DFT results

Formula, Space group, System, Method, Result, experimental value
La2YLuO6, Pm, -2% uniaxial strain along [001], GGA-PBE, longest distance from La to its first shell of neighbours 2.775 Å; mean transverse strain 1.337 %, -
cubic Cs2NaFeF6, "Fm-3m, cubic", "-4.5% biaxial strain in the (001) plane, other dimensions held", GGA-PBEsol, "largest spin moment on one atom 4.109 μB; mean in-plane stress, positive in tension -6.029 GPa", -
AlSc3O6, R3, +1.5% uniaxial strain along [0001], GGA-PBE, lattice constant a 5.215 Å; lattice constant c 14.18 Å; density 3.846 g/cm³; mean distance to the nearest neighbour 1.995 Å; shortest distance from Sc to its first shell of neighbours 2.043 Å; longest distance from Sc to its first shell of neighbours 2.234 Å, -
Sn6SSe3Te2, Pm, -, PET-OMAD-S (machine-learned potential), volume 27 Å³/atom, -
orthorhombic Mn2SnS4, "Cmmm, orthorhombic", -1.2% biaxial strain in the (001) plane, GGA-PBEsol, net moment 0.0 μB/atom, -
cubic PbTiO3, -, -, r²SCAN, volume 12 Å³/atom, PbTiO3 (P4mm): volume = 12.63 Å³/atom (diffraction)
orthorhombic MnNiSi, -, -, GGA-PBE, net moment 0.9 μB/atom, "saturation moment per atom = 0.773 μB (300 K, at 20 kOe)"
monoclinic GaAlO3, -, "-3% biaxial strain in the (001) plane, other dimensions held", HSE06@PBE, calculated smallest direct gap 6.025 eV, "GaAlO3 (alloy, R-3c): band gap = 6.45 eV (film, XPS energy-loss onset)"